First-principles data

- AlGa₃P₄ (No. 160): GFN1-xTB (tight binding) volume 22.2 Å^3/atom
- CGeSn₂ (No. 115), biaxial ε∥ = -1%, (001) plane: r²SCAN (remark: doubtful) average DOS within approximately ±0.2 eV of the Fermi level 0.109 states/eV per atom
- Ba2S3 (I41md): GW (G₀W₀@PBE) theoretical direct gap Eg,dir 2.954 eV
- Li₂NbO₆Ta (No. 148), biaxial ε∥ = +1%, (0001) plane: GGA-PBEsol me* 0.60 m_0
- InO₆Sr₂Ta (No. 14): LAK (remark: doubtful: it includes the strain energy of another functional's geometry) heat of formation -3.07 eV/atom
- N₃TiZr₂ (No. 164), biaxial ε∥ = -0.5%, (0001) plane: MACE-MPA-0 (machine-learned potential) strain energy Es 0.757 meV/atom, direction-averaged in-plane stress σip (positive for tension) -2.136 GPa
- HgMnS2 (Cm): GGA-PBEsol heat of formation -0.32 eV/atom
- MgO₃Zn₂ (No. 8), Cm chemical order, 39% hetero-pairs: MACE-MPA-0 (machine-learned potential) volume 12.3 Å^3/atom
- Al4P3As (Amm2), +1.2% uniaxial strain along [010]: GGA-PBEsol volume 21.1 Å^3/atom
- Ga₄SSe₂Te, sheet: PBE+D4 (remark: doubtful) valence band maximum below the vacuum level 5.50 eV
- Ga₂Hg₃Pt₃ (No. 25): GGA-PBEsol heat of formation -0.09 eV/atom
- NaTl-type GaLi: GGA-PBE (remark: without LO-TO splitting) maximum zone-center phonon frequency (no LO-TO splitting) 343 cm^-1
- RbLiNb2O6 (R3), on the lattice of KLiNb2O6: GGA-PBE average nearest-neighbour interatomic distance 1.989 Å, ⟨d⟩ from the Rb site to its 6 NNs 2.817 Å
- Cr₂N₅TaV₂ (No. 160), pressurized to 4 GPa: GGA-PBE (remark: doubtful) volume 9.2 Å^3/atom
- WNbSe4 (P-6m2): GGA-PBE (remark: doubtful: it includes the strain energy of another functional's geometry) heat of formation -0.67 eV/atom
- TiAl2 (Cmmm), -2.4% biaxial strain in the (001) plane: GGA-PBE length of lattice vector a 3.839 Å, lattice parameter b 11.86 Å, c-axis lattice parameter 4.076 Å, theoretical density 3.643 g/cm³, average nearest-neighbour interatomic distance 2.688 Å, shortest Ti–X distance (X in the first shell) 2.677 Å; vs experimental value: TiAl2 (Cmmm): a = 3.959, b = 12.094 Å (diffraction, on the paper's own axes); unstrained TiAl2 (I41/amd): density 3.512 g/cm³ (X-ray density)
- Al₂As₃Cr₆GaMg (No. 187), biaxial ε∥ = +0.5%, (0001) plane: GGA-PBE length of lattice vector a 5.027 Å, c-axis lattice parameter 8.463 Å, theoretical density 6.138 g/cm³, average nearest-neighbour interatomic distance 2.559 Å, shortest Mg–X distance (X in the first shell) 2.825 Å, maximum first-shell bond length around magnesium 3.267 Å
- rocksalt NV: PW91 stiffness matrix element C44 128.3 GPa, Poisson's ratio (Voigt–Reuss–Hill average) 0.284, polycrystalline longitudinal sound velocity 9.331 km s⁻¹, aggregate shear-wave velocity VS 5.128 km s⁻¹, θD from elastic constants 824.9 K; vs experimental value: Debye temperature 420 K (calorimetric); NV (Fm-3m): C44 133 GPa (film, line-focus acoustic microscopy), Poisson's ratio 0.256 (film, VRH average of measured elastic constants)
- Ga2SeS (P3m1), -3% biaxial strain in the (0001) plane: optB88-vdW hole eff. mass (directional harmonic avg.) 0.352 m_0
- HfZrO4 (P-4m2), +1.6% uniaxial strain along [001]: SevenNet-l3i5 (machine-learned potential) strain energy Es 2.033 meV/atom, applied uniaxial stress (σ > 0 for tension) 3.451 GPa
- Fe3Co (R-3m), -0.5% uniaxial strain along [11-20]: PET-OMat-S (machine-learned potential) volume 10.6 Å^3/atom
- Al₃GaN₄ (No. 215): GGA-PBE lowest q = 0 optical phonon frequency ν_opt (minus sign if imaginary) 241.0 cm^-1
- PtNi5 (Cmmm), +2% uniaxial strain along [001]: MACE-MPA-0 (machine-learned potential) volume 11.9 Å^3/atom
- Sb₂Se₂Te, sheet, biaxially strained in plane by +0.75%: r²SCAN (remark: doubtful) electron affinity (EA) 4.76 eV